Computed values

Calculations on CaZn3Te4 in P-4m2 with PBEsol (remark: doubtful: the cell is unstable against strain in DFT) yield a single-crystal elastic constant C11 of 69.51 GPa, a single-crystal elastic constant C12 of 19.09 GPa, a single-crystal elastic constant C13 of 35.46 GPa, a single-crystal elastic constant C33 of 66.08 GPa and a single-crystal elastic constant C44 of -21.90 GPa. With HISS, we obtain for SrTiF6 in R-3m (-1.5% equibiaxial strain in (0001)) a calculated Eg^dir of 7.667 eV. Calculations on In3AlP2As2 in P3m1 with GFN1-xTB (tight binding) (remark: without LO-TO splitting) yield a highest Γ-point phonon frequency of 363 cm-1. Calculations on In2C3 in C2/m with r²SCAN yield a lowest Γ-point phonon frequency excluding acoustic modes (imaginary reported as negative) of -83.06 cm-1. Calculations on MgSe in P42/mnm (-0.8% equibiaxial strain in (100)) with r²SCAN yield a strain energy per atom of 0.281 meV/atom and a mean in-plane stress σ∥ (positive = tensile) of -0.204 GPa. With HSE06, we obtain for pyrite-type SnO2 in Pa-3 (applied [110]–[001] shear of +1.5%) a ⟨dNN⟩ of 2.071 Å, a minimum distance from Sn to its nearest neighbors of 2.065 Å and a longest Sn–X distance (X = first-shell neighbor) of 2.090 Å. Calculations on PtMn in P4/mmm (+0.75% equibiaxial strain in (110)) with TM yield a net spin moment of 0.0 μB/atom. Calculations on Sc4FeRu3 in Im-3m with WC (remark: doubtful: it includes the strain energy of another functional's geometry) yield an alloy formation enthalpy from the Pm-3m parent compounds ScFe and ScRu of -1.141 meV/atom. With rev-vdW-DF2, we obtain for AuTeH in P-1 a ΔEf of 0.0 eV/atom. With r²SCAN, we obtain for AgAu2PS4 in I-42m (remark: without LO-TO splitting) a highest Γ-point phonon frequency of 453 cm-1. Calculations on Rb2MoI4Br2 in I4/mmm with r²SCAN yield a ΔEf of -1.2 eV/atom. Calculations on Mg2GeSe4 in I-42m with LDA yield a K0 of 30 GPa. Calculations on CsRbTeSe in P3m1 with PBEsol yield a lowest Γ-point phonon frequency excluding acoustic modes (imaginary reported as negative) of 45.63 cm-1. With r²SCAN, we obtain for Sn2GeSiO8 in Imm2 an average electron effective mass of 0.27 m_e. Calculations on ordered Si0.5Ge0.5S2 in I41/a with r²SCAN+D3(BJ) (remark: without LO-TO splitting) yield a highest Γ-point phonon frequency of 596 cm-1. With HSE06+D3, we obtain for GaCl2I in P-1 an atomic volume of 35 Å3/atom. With SCAN, we obtain for SrAu2Cd in R-3m (fixed SrAu2In cell) a mean density of states in a window of roughly ±0.2 eV centred on EF of 0.378 states/eV per atom and an average Fermi velocity of 8.621 10⁵ m/s. Calculations on Al5N2P2Sb in R3m with PBEsol yield an atomic volume of 17 Å3/atom. With WC, we obtain for CsPtO6I in P312 a ΔEf of -0.8 eV/atom. In the lab, KCu4S3 (P4/mmm) shows a band gap of 0 eV (metallic, no gap). With HISS, we obtain for KCu4S3 in P4/mmm a calculated Eg of 0.0 eV. Calculations on CaVO3 in Cmcm with PBEsol yield a lowest Γ-point phonon frequency excluding acoustic modes (imaginary reported as negative) of 58.20 cm-1. Experiment gives LiInS2 (Pna21) a highest zone-centre phonon of 400.4 cm⁻¹ (single crystal, polarized infrared reflectivity fit). Calculations on chalcopyrite LiInS2 with r²SCAN (remark: without LO-TO splitting) yield a highest Γ-point phonon frequency of 373 cm-1. With r²SCAN+SOC, we obtain for In4Bi3Se in I-42m a ΔEf of -0.1 eV/atom. With LDA, we obtain for InGaSTe in P-3m1 (-1.5% equibiaxial strain in (0001)) a strain energy per atom of 3.220 meV/atom and a mean in-plane stress σ∥ (positive = tensile) of -1.325 GPa. With LDA, we obtain for NbCo2 in Immm a mean density of states in a window of roughly ±0.2 eV centred on EF of 1.424 states/eV per atom, an average Fermi velocity of 2.298 10⁵ m/s, a spin polarization P close to the Fermi level of -36.61 % and a highest spin magnetic moment among all atomic sites of 0.662 Bohr magnetons. Calculations on Zr2CO in P4mm with vdW-DF2 yield a calculated Eg of 0.0 eV. Calculations on LaScGeO5 in C2/c with WC yield a hole effective mass (harmonic mean over directions) of 1.073 m_e. With HSE06, we obtain for Cs2KRbCa4Sb4 in I4mm (-0.5% uniaxial strain along [100]) a calculated Eg of 2.1 eV. With Hartree-Fock, we obtain for AgCuCdSiS4 in I-4 (remark: doubtful: it relaxed to a cell whose proportions differ from the given one's by over 8%) an atomic volume of 24 Å3/atom. With LDA, we obtain for TiAuAl in P-6m2 a ΔEf of -0.5 eV/atom. Calculations on cubic TiAl3 (+0.5% uniaxial deformation along [110]) with LDA yield an atomic volume of 15 Å3/atom. With r²SCAN0, we obtain for Cd4ZnSTe4 in R3m (ε_biax = -1.5% in the (11-20) plane, all other strains zero) a calculated Eg^dir of 2.102 eV, a strain energy per atom of 5.006 meV/atom and a mean in-plane stress σ∥ (positive = tensile) of -1.749 GPa.